Computed values

## Ba3AsClBr2 in P4/mmm, #123
HSE results
cell volume per atom: 40.4 Å³ per atom

## SrBi2O6 (strontium bismuth oxide) in P-31m, #162
r²SCAN results
cell volume per atom: 16.1 Å³ per atom
observed: volume = 15.77 Å³/atom (diffraction)